Simulation summary

With LDA, we obtain for the (100) surface of CoCu8 [I4/mmm] (11.3 Å film) a net spin moment of 0.11 Bohr magnetons per atom. With HSE12s, we obtain for an oxygen atom occupying a nitrogen lattice site (O(N)) (next to 2 Hf, 1 Nb and 3 Zr) in HfN4NbZr2 [P2/m] (substitution level 1/16) a DOS within ~0.4 eV of E_F of 0.293 states/eV per atom. With r²SCAN, we obtain for marcasite-type NiSe2 [Pnnm] a mean atomic volume of 17.9 Å^3/atom. Measurements on NiSe2 (Pa-3) find a volume of 17.65 Å³/atom (diffraction). Calculations on CaCuO4Pt [Imma] with SOGGA11 yield a theoretical gap between the highest occupied and lowest unoccupied levels of 0.159 eV.